Compound, Symmetry, Case, Functional, Remark, Result, lab value
rock-salt CsCl, Fm-3m, "Te substituting for Cl, 1 in 16", WC, -, total spin moment per cell 1 μB; largest single-site spin moment (m_max) 0.843 μB, -
Ga6P2AsSb3, "Pm, #6", "neutral Ga vacancy defect (site 1 of 6), 24-atom cell, from the pure elements", r²SCAN, doubtful: it includes the strain energy of another functional's geometry, formation energy E_f 2.04 eV, -
Al4P2AsSb, "Cm, #8", -, HSE06@PBE, -, theoretical bandgap 1.41 eV, -
zinc-blende ZnTe, -, "(110) slab, 13.1 Å film", HSE06@PBE, -, ionisation energy 5.65 eV, ionisation energy = 5.76 eV ((110) face)
MgZrRuGa, F-43m, -, GGA-PBEsol, -, "c44 69.38 GPa; VRH Poisson's ratio 0.358; polycrystalline P-wave velocity 5.106 km s⁻¹; speed of sound (shear waves, polycrystal) 2.403 km s⁻¹; Debye temperature derived from elastic moduli 315.6 K", -
BiSb3Se2Te4, "Cm, #8", -, DFT-LDA, doubtful: it includes the strain energy of another functional's geometry, formation enthalpy -0.20 eV atom⁻¹, -
2H-silicon carbide, -, "N at the C position, 1 in 18", r²SCAN, doubtful, total spin moment per cell 0.162 μB; largest single-site spin moment (m_max) 0.005 μB, -
Pb2Mg2Ba, "P4/nmm, #129", "(100) slab, 7.4 Å film", GGA-PBE, -, mean density of states in a window of roughly ±0.2 eV centred on EF 0.543 states/eV per atom, -
molybdenum, -, "thin film exposing the (111) face, about 8 Å thick, with Fe for the outermost Mo", AM05, -, mean density of states in a window of roughly ±0.2 eV centred on EF 0.762 states/eV per atom; near-EF spin polarization -12.64 %; largest single-site spin moment (m_max) 2.127 μB, -
AlGaPSb, "R3m, #160", -, PET-OMat-S (machine-learned potential), -, Hill-averaged shear modulus GH 33.73 GPa; E_VRH 84.80 GPa; c11 111.2 GPa; c12 34.95 GPa; c13 27.38 GPa; c33 121.4 GPa, -
aluminum phosphide, "Imm2, #44", "neutral P on the Al site, under +0.8% of biaxial strain in the (110) plane, 32-atom cell", GGA-PBE, -, theoretical largest Eg near the Fermi energy 0.819 eV; theoretical E_gap (HOMO-LUMO) 0.203 eV, "undoped AlP (F-43m): band gap = 2.45 eV (300 K, indirect absorption edge)"
cobalt ferrite, "Fd-3m, #227", -, PBE+U, -, largest single-site spin moment (m_max) 4.219 μB, -
YLaH6O6, "P-6, #174", -, DFT-LDA, -, average volume per atom 8.8 Å³ per atom, -
4H-silver, -, "(0001) slab, 4.7 Å film", PET-OMat-S (machine-learned potential), -, surface energy per unit area 0.70 J/m^2, Ag (Fm-3m): mean surface energy = 1.12 J/m² (at the melting point)
GeSiO4, P21/c, "(001) surface, 7.1 Å film", PBEsol+D3, -, ionisation energy 7.01 eV, -
ZnMg5Hg2S4Se4, "P1, #1", -, GGA-PBE, -, mh* (harmonic average over directions) 0.420 m_e; energy relative to the composition-weighted average of HgZn3S2Se2 and HgMg3S2Se2 in their Cm forms 8.691 meV/atom, -